| Compound | Space group | System | Theory | Remark | Result | experiment |
|---|---|---|---|---|---|---|
| Mg2Ag5Cu | Pbam | - | HSEsol | - | mean density of states in a window of roughly ±0.4 eV centred on EF 0.236 states/eV per atom | - |
| Ta2ReMn | Pmma | - | GGA-PBEsol | - | mean density of states in a window of roughly ±0.4 eV centred on EF 0.383 states/eV per atom; VRH shear modulus G 134.3 GPa; VRH-averaged elastic modulus E 347.0 GPa; highest Γ-point phonon frequency of the simulation cell 282.4 1/cm; Poisson's ratio (Voigt–Reuss–Hill average) 0.292; polycrystalline P-wave velocity 5.227 km s⁻¹ | - |
| BaCaCu2Si2 | P-3m1 | - | GGA-PBEsol | - | lowest zone-centre optic mode frequency (negative when imaginary) 79.26 1/cm | - |
| CsYHgSe3 | Cmcm | (110) face, 12.2 Å thick film | r²SCAN | - | electron affinity χ 3.03 eV | - |
| Ca2IrB | R3m | - | mBEEF | - | mean density of states in a window of roughly ±0.4 eV centred on EF 0.561 states/eV per atom | - |
| ScNbGe | P4/nmm | - | AM05 | - | mean density of states in a window of roughly ±0.2 eV centred on EF 1.026 states/eV per atom | - |
| Sc4Sn2N | I4/mmm | - | PET-MAD-S 1.6 (machine-learned potential) | - | mean atomic volume 20.4 A^3/atom | - |
| MoIr2Al | P4/mmm | (110) face, 8.0 Å thick film | HSE | - | mean density of states in a window of roughly ±0.2 eV centred on EF 0.489 states/eV per atom | - |
| TaIrCuNi3 | R3m | - | HSE | - | mean density of states in a window of roughly ±0.4 eV centred on EF 0.530 states/eV per atom; VRH shear modulus G 113.0 GPa; VRH-averaged elastic modulus E 295.8 GPa; highest Γ-point phonon frequency of the simulation cell 424.2 1/cm; ΔE_mix vs. F-43m TaIrCu4 and F-43m TaIrNi4 14.27 meV atom⁻¹; Poisson's ratio (Voigt–Reuss–Hill average) 0.309 | - |
| Ca2Zn7Ga | P-4m2 | neutral Ca vacancy (V(Ca)), supercell of 30 atoms | GGA-PBEsol | - | mean density of states in a window of roughly ±0.4 eV centred on EF 0.424 states/eV per atom | - |
| Ir4Cu | I4/m | Ag on the Cu site (Ag(Cu)), 1/8 substitution | r²SCAN | - | ΔE_sub 1.25 eV | - |
| CdSe | P42/mnm | - | HSE | - | mean atomic volume 30.5 A^3/atom | CdSe (P63mc): volume 28.05 Å³/atom (diffraction) |
| In3Al2AsSb4 | I-4m2 | P on the As site (P(As)), 1/5 substitution | vdW-DF3-opt1 | - | calculated energy gap between occupied and unoccupied states 0.000 eV | - |
| Mg2RuIn | P63/mmc | (0001) face, 8.3 Å thick film | HSE | - | calculated electronic band gap 0.00 eV | - |
| Sc2InAlN4 | Pmm2 | - | LDA (VWN) | - | calculated maximum gap around the Fermi energy 1.017 eV; calculated energy gap between occupied and unoccupied states 1.017 eV | - |
| VTaO4 | I-4m2 | neutral O vacancy (Vac(O)) (next to 1 Ta and 2 V), 30-atom supercell, referenced to the pure elements | GGA-PBEsol | - | defect formation enthalpy ΔHf 5.31 eV | - |
| IrNiO4 | P2/c | (001) face, 5.0 Å thick film | GGA-PBEsol | doubtful | electron work function 5.86 eV | - |
| TiCoNiCu | F-43m | Rh on the Ni site (Rh(Ni)), 1/8 substitution | r²SCAN | - | ΔE_sub -0.59 eV | - |
| MgPb4Se5 | C2/m | (100) face, 12.2 Å thick film | WC | - | electron affinity χ 3.33 eV | - |
| ScZr3Sn2 | P-4m2 | neutral Sn vacancy (V(Sn)), 24-atom supercell, referenced to the pure elements | vdW-DF3-opt1 | doubtful: it includes the strain energy of another functional's geometry | defect formation enthalpy ΔHf 4.07 eV | - |
| Ta2W3Mo2 | R-3m | - | GGA-PBEsol | - | mean atomic volume 16.0 A^3/atom | - |
| Ti2Ru4PtAl3 | R3m | neutral Ru vacancy (V(Ru)) (site 2 of 4), supercell of 30 atoms | r²SCAN | - | average outward breathing displacement of the defect's nearest neighbours -0.027 Å; maximum host-atom displacement Δr_max 0.104 Å | - |
| Na2LiTlCl6 | R3 | neutral Na vacancy (V(Na)) (site 2 of 2), 40-atom supercell, referenced to the pure elements | GGA-PBEsol | - | defect formation enthalpy ΔHf 4.96 eV | - |
| CaLa2Bi9 | P4/mmm | neutral Bi vacancy (site 1 of 4), 24-atom cell | HSEsol | - | mean density of states in a window of roughly ±0.4 eV centred on EF 0.511 states/eV per atom | - |